DFT results

compound  symmetry  system  measured  functional  remark  result
Mg3S2Te  Immm  -  -  B3PW91  -  calculated lowest direct bandgap 2.116 eV
VPtGa  Cmcm  -  -  DFT-HSE06  -  average volume per atom 15.0 A^3/atom
NbMoRuIr  No. 216  -  -  RPA@PBEsol  doubtful: it includes the strain energy of another functional's geometry  E_form 0.06 eV per atom
Rb2SnCl4I2  No. 139  -  -  MACE-MPA-0 (machine-learned potential)  without LO-TO splitting  top zone-centre optical mode 269 cm-1
Cd3Zn5S4Se4  No. 156  at 2 GPa  -  Stillinger-Weber (force field)  -  average volume per atom 22.4 A^3/atom
Sb2SeS2  -  isolated sheet, +1.5% biaxial strain in its plane  -  PBEsol+D3(BJ)  -  CBM depth below vacuum 4.48 eV
PbGe13Si2  P3m1  -  -  AM05  doubtful: it includes the strain energy of another functional's geometry  E_form 0.08 eV per atom
Ga8AsP3Sb4  No. 5  -  -  PET-OMAD-S (machine-learned potential)  without LO-TO splitting  top zone-centre optical mode 344 cm-1
CsBiS2  No. 160  -  -  TM  -  harmonic mean of the directional hole effective masses 1.617 m0
La2Cu2AlInGa4  No. 25  +1.5% biaxial strain in the (100) plane, other dimensions held  -  DFT-r2SCAN  -  calculated E_g 0.00 eV
Cu3Ga2Sn  Amm2  -  -  RPA@r2SCAN  -  E_form 0.05 eV per atom
Cs2SiS3  No. 12  +2% uniaxial strain along [100]  -  DFT-PBEsol  -  harmonic mean of the directional hole effective masses 1.873 m0; strain energy per atom 0.850 meV atom⁻¹; uniaxial tensile stress (negative in compression) 0.456 GPa
Au5PS4Cl2  No. 8  -  -  DFT-PBEsol  doubtful  harmonic mean of the directional hole effective masses 1.077 m0
Ba2SnTeS6  Pmn21  -  -  DFT-r2SCAN  -  a-axis length 7.017 Å; cell length b 6.601 Å; cell parameter along the c axis 11.58 Å; density ρ 4.416 g/cm3; avg. NN distance r_NN 2.641 Å
Sn4HgSe5  I4/mmm  on the lattice of Pb4HgSe5  -  DFT-r2SCAN  -  calculated E_g 0.00 eV
Rb2Li2ZrS4  C222  -  -  DFT-PBEsol  -  calculated E_g 2.85 eV
Ac2O3  No. 164  -1% biaxial strain in the (0001) plane  unstrained Ac2O3 (P-3m1): volume = 18.16 Å³/atom (diffraction)  DFT-HSE06  -  average volume per atom 18.0 A^3/atom
CoIrSi  P63/mmc  -  -  SevenNet-l3i5 (machine-learned potential)  -  average volume per atom 12.4 A^3/atom
PbBeZn2Te4  No. 156  -  -  DFT-r2SCAN  -  E_form -0.40 eV per atom
WV3O8  P2/m  -  -  HSE03  -  largest local magnetic moment (spin contribution) 1.382 Bohr magnetons
Ga7P3As4  No. 160  -  -  BLYP  doubtful: it includes the strain energy of another functional's geometry  E_form -0.36 eV per atom
PdPt2AsTe  No. 11  -  -  DFT-PBEsol  -  average volume per atom 18.8 A^3/atom
1T-SnSe2  -  -0.75% biaxial strain in the (10-10) plane  -  r2SCAN+rVV10  -  harmonic mean of the directional hole effective masses 0.830 m0; strain energy per atom 0.752 meV atom⁻¹; direction-averaged in-plane stress σ_ip (positive for tension) -0.581 GPa
RaSr2PdO5  No. 71  -  -  DFT-HSE06  doubtful  calculated lowest direct bandgap 1.336 eV
MnRu3Ge4  No. 146  -  -  PET-OMat-S (machine-learned potential)  -  bulk elastic modulus 147 GPa
Ca2RuCoSn4  No. 38  -  -  DFT-r2SCAN  -  average volume per atom 21.7 A^3/atom
Rb2SrCaAsP  Pm  +3% uniaxial strain along [100], other dimensions held  -  r2SCAN+D3(BJ)  -  calculated lowest direct bandgap 1.624 eV
TaSn2PtS8  No. 10  +1% biaxial strain in the (001) plane, other dimensions held  -  rev-vdW-DF2  -  strain energy per atom 2.026 meV atom⁻¹; direction-averaged in-plane stress σ_ip (positive for tension) 1.579 GPa
Mg3Zn3S4Se2  No. 156  +2% uniaxial strain along [1-100]  -  DFT-HSE06  -  electron band mass 0.21 m0
CsCu2P  No. 141  at 2 GPa  -  AK13  doubtful  harmonic mean of the directional hole effective masses 1.230 m0
Sr2AgBi  No. 123  P4/mmm order with 33% unlike pairs  -  DFT-r2SCAN  -  density of states within about 0.4 eV of the Fermi energy 0.458 states/eV per atom; ΔE relative to the Fm-3m configuration 122.7 meV atom⁻¹
Fe3PtNi4  No. 12  -4.5% biaxial strain in the (010) plane  -  DFT-HSE06  -  magnetic moment 1.58 μB per atom